DFT results

γ′-Fe3NiN
functional: SCAN
net moment: 1.77 μB per atom
measured: saturation moment per atom 1.43 μB (powder)

CuAu-type NbIr, W substituting for Nb, 12.5% W
functional: r²SCAN
density of states within about 0.4 eV of the Fermi level: 0.659 states/eV per atom